crystal	symmetry	system	method	volume [Å3/atom]	experimental value
GeSi2	Cmc21	-	HSE	20.9	-
Li4Ba2Cu5	R-3m	-	r²SCAN	24.1	-
rhombohedral lanthanum aluminate	R-3c	-	HSE	10.8	volume = 10.85 Å³/atom (diffraction)
SrCaAs2O7	P21/c	-	r²SCAN	15.3	-
LiBaAuSb2	P4/nmm	-	GGA-PBE	26.6	-
ZrTiS4	P2/m	-	r²SCAN	22.1	-
CaNbOF5	I4mm	-	r²SCAN	18.6	-
CsSbO2	P-4	-	r²SCAN	25.8	-
LiBr3·H2O	Cm	-	r2SCAN+rVV10	20.7	-
potassium tetraperoxovanadate (K3V(O2)4)	I-42m	-	r2SCAN+rVV10	13.8	-
LiWO2(PO4)	P1	-	r²SCAN	10.7	-
Mg3CuZn5	P63/mcm	-	r²SCAN	15.6	-
Li2WO4·H2O	P1	-	r²SCAN	12.2	-
δ-molybdenum mononitride	P63mc	-	r²SCAN	10.0	volume = 10.01 Å³/atom (diffraction)
Rh3InN	Pm-3m	-	GGA-PBEsol	13.4	-
In4GeSiS4	P3m1	-	HSE	27.9	-
Al2O2Te	Cmc21	-	r²SCAN	17.1	-
NaSrSb	P-62m	-	GGA-PBE	32.4	-
Mg2Os(CN)6	P-31m	-	r2SCAN+rVV10	13.8	-
CsAgH2	P4/mmm	-	r2SCAN+rVV10	23.0	-
Na2PtSe2	Cmc21	-	r2SCAN+rVV10	22.1	-
rhodium monohydride (RhH)	F-43m	-	r²SCAN	8.8	-
niobium oxyphosphate (NbPO5)	P1	spin-paired calculation	r²SCAN	14.2	NbPO5 (P4/n): volume = 11.97 Å³/atom (diffraction)
BaCa2P2	P-3m1	-	r²SCAN	30.9	-
zinc blende ZnTe	-	-	r²SCAN	28.6	volume = 28.22 Å³/atom (diffraction)
strontium digallide (SrGa2)	Imma	-	r²SCAN	23.4	-
CaMg2GaN3	Cm	-	r²SCAN	13.0	-
Rb2Ge2Se5	C2/c	-	r²SCAN	34.0	-
cesium tetrathioantimonate (Cs3SbS4)	I-43m	-	r²SCAN	37.9	Cs3SbS4 (Pnma): volume = 36.21 Å³/atom (298 K, diffraction)
příbramite (copper antimony diselenide)	-	-	r2SCAN+D4	23.6	-
Mg3B10	C2/m	-	r²SCAN	9.6	-
Ca3GeO	P-62c	-	r²SCAN	21.1	Ca3GeO (Pm-3m): volume = 21.14 Å³/atom (diffraction)